As measured, ZnS (F-43m) has a highest zone-centre phonon of 276.9 cm⁻¹ (inelastic neutron scattering at room temperature). Stillinger-Weber (force field) gives ZnS (zinc sulphide) in P6_222, no. 180 (remark: doubtful: it relaxed to a cell whose proportions differ from the given one's by over 8%; without LO-TO splitting) a highest optical phonon frequency at Γ of 486 1/cm.

PBE predicts that CaPbPI in Pmm2, no. 25 (remark: without LO-TO splitting) has a highest optical phonon frequency at Γ of 272 1/cm.

PET-OMat-S (machine-learned potential) gives MoCSi in I4mm, no. 107 (biaxially strained by -1.6% in the (001) plane) (remark: without LO-TO splitting) a highest optical phonon frequency at Γ of 450 1/cm.

vdW-DF-cx predicts that TaSbO5 in Pmma, no. 51 (remark: without LO-TO splitting) has a highest optical phonon frequency at Γ of 944 1/cm.

PET-OMAD-S (machine-learned potential) predicts that intermetallic Ag6ZnAl in P4/mmm, no. 123 (remark: without LO-TO splitting) has a highest optical phonon frequency at Γ of 212 1/cm.

r2SCAN predicts that intermetallic LaAu in Cmcm, no. 63 (biaxially strained by -0.5% in the (001) plane) (remark: without LO-TO splitting) has a highest optical phonon frequency at Γ of 123 1/cm.

In experiments on unstrained PbSe (NaCl type, Fm-3m), the zone-centre TO phonon is 44 cm⁻¹ (77 K). PBE gives B1 lead(II) selenide (biaxially strained by -2% in the (111) plane) (remark: without LO-TO splitting) a highest optical phonon frequency at Γ of 48 1/cm.

PBEsol gives C3Si in P-4m2, no. 115 (biaxially strained by -2% in the (001) plane) (remark: without LO-TO splitting) a highest optical phonon frequency at Γ of 1080 1/cm.